First-principles data

At the PBE level, MnTe (P63/mmc) shows a mean Fermi velocity ⟨v_F⟩ of 3.415 10⁵ m/s and a maximum local spin moment of 3.817 μB. In the lab, MnTe (P63/mmc) shows an ordered moment of 4.62 μB (for Mn, at 2 K, by neutron diffraction, on a single crystal). According to r2SCAN+rVV10, PtTe2 (P-3m1) (-2% biaxial strain in the (10-10) plane) (remark: doubtful) has a mean Fermi velocity ⟨v_F⟩ of 5.523 10⁵ m/s. At the PBE level, Mo2Cr (P-3m1) (remark: doubtful) shows a mean Fermi velocity ⟨v_F⟩ of 4.854 10⁵ m/s. At the PBEsol level, AgIn (R-3m) (+3% biaxial strain in the (0001) plane) (remark: doubtful) shows a mean Fermi velocity ⟨v_F⟩ of 11.36 10⁵ m/s and an E_strain of 10.53 meV per atom. According to LDA (VWN), EuZnSe2 (R-3m) has a mean Fermi velocity ⟨v_F⟩ of 1.348 10⁵ m/s and a maximum local spin moment of 6.779 μB. At the PBEsol level, Heusler MnFe2Al (Fm-3m) (on the lattice of MnFe2Si) shows a mean Fermi velocity ⟨v_F⟩ of 1.128 10⁵ m/s and a maximum local spin moment of 2.066 μB. At the LDA level, PtCrO2 (R-3m) (remark: not the ground state) shows a mean Fermi velocity ⟨v_F⟩ of 4.362 10⁵ m/s and a maximum local spin moment of 2.691 μB. According to PBEsol, AuCu3-type YIn3 (remark: doubtful) has a mean Fermi velocity ⟨v_F⟩ of 6.496 10⁵ m/s. At the PBE level, CuTi (Cmcm) (on the lattice of CuZr) (remark: doubtful) shows a mean Fermi velocity ⟨v_F⟩ of 1.652 10⁵ m/s. According to r2SCAN, HfN (P63/mmc) (remark: doubtful) has a mean Fermi velocity ⟨v_F⟩ of 4.987 10⁵ m/s. At the r2SCAN level, NiAg (R-3m) shows a mean Fermi velocity ⟨v_F⟩ of 3.964 10⁵ m/s and a maximum local spin moment of 0.547 μB. According to PBEsol, Pd3Rh (Pm-3m) (remark: doubtful) has a mean Fermi velocity ⟨v_F⟩ of 2.611 10⁵ m/s. According to AM05, LaIn3 (Pm-3m) (remark: doubtful) has a mean Fermi velocity ⟨v_F⟩ of 5.904 10⁵ m/s. According to PBE+rVV10L, CoSe (P63/mmc) (+1.5% uniaxial strain along [0001], other dimensions held) (remark: doubtful) has a mean Fermi velocity ⟨v_F⟩ of 3.094 10⁵ m/s. At the PW91 level, MoAg (R-3m) (remark: doubtful) shows a mean Fermi velocity ⟨v_F⟩ of 5.763 10⁵ m/s. According to MS2, SnAsGe2 (Pmm2) (at 8 GPa) has a mean Fermi velocity ⟨v_F⟩ of 9.890 10⁵ m/s. According to SCAN, Nb3Ge (Pm-3m) (remark: doubtful) has a mean Fermi velocity ⟨v_F⟩ of 3.294 10⁵ m/s. At the PBE level, rock-salt SnAs (Fm-3m) (+1.2% shear strain between [110] and [001]) shows a mean Fermi velocity ⟨v_F⟩ of 13.89 10⁵ m/s. At the PBEsol level, CaAl2 (P6/mmm) (started as P-3m1) (remark: doubtful) shows a mean Fermi velocity ⟨v_F⟩ of 7.550 10⁵ m/s. According to PBE, K (R-3m) (remark: doubtful) has a mean Fermi velocity ⟨v_F⟩ of 7.528 10⁵ m/s. At the PBE level, Pt2ZnAg (P4/mmm) (-3% biaxial strain in the (001) plane, other dimensions held) (remark: doubtful) shows a mean Fermi velocity ⟨v_F⟩ of 5.303 10⁵ m/s. According to PBE, CoPt (Pm-3m) (remark: doubtful) has a mean Fermi velocity ⟨v_F⟩ of 2.444 10⁵ m/s. At the vdW-DF-cx level, SnVGe2 (P-4m2) (remark: doubtful) shows a mean Fermi velocity ⟨v_F⟩ of 2.141 10⁵ m/s. At the PBE+D3(BJ) level, AuAlO2 (P4/mmm) shows a mean Fermi velocity ⟨v_F⟩ of 2.158 10⁵ m/s. At the LDA level, L12 ScAl3 (Pm-3m) (on the lattice of ScGa3) (remark: doubtful) shows a mean Fermi velocity ⟨v_F⟩ of 7.774 10⁵ m/s. At the vdW-DF level, hcp Ir (remark: doubtful) shows a mean Fermi velocity ⟨v_F⟩ of 4.858 10⁵ m/s. According to PBEsol, hcp Pd (P63/mmc) (remark: doubtful) has a mean Fermi velocity ⟨v_F⟩ of 2.507 10⁵ m/s. At the r2SCAN+D3(BJ) level, CuSnO2 (P4mm) (-1.2% biaxial strain in the (001) plane) shows a mean Fermi velocity ⟨v_F⟩ of 5.394 10⁵ m/s, an E_strain of 5.393 meV per atom and an average in-plane stress (σ_xx + σ_yy)/2 (tensile > 0) of -3.756 GPa. At the PBE level, Cu2SbBr (P3m1) (remark: doubtful) shows a mean Fermi velocity ⟨v_F⟩ of 6.367 10⁵ m/s. According to r2SCAN, MgPbBi2 (P4/mmm) (+2.4% biaxial strain in the (001) plane) (remark: doubtful) has a mean Fermi velocity ⟨v_F⟩ of 9.184 10⁵ m/s. At the PBE level, L21 Co2FeAl (+1.5% uniaxial strain along [001], other dimensions held) shows a mean Fermi velocity ⟨v_F⟩ of 6.320 10⁵ m/s, a maximum local spin moment of 2.752 μB, an E_strain of 1.743 meV per atom and a σ (uniaxial, tension positive) of 3.793 GPa. Experiment gives CoFe0.5Al0.5 (Pm-3m) an ordered moment of 2.68 μB (film, 10 nm, for Fe, 300 K, XMCD sum rules). At the PBEsol level, awaruite (Ni3Fe) (+3% biaxial strain in the (001) plane) (remark: doubtful) shows a mean Fermi velocity ⟨v_F⟩ of 2.809 10⁵ m/s.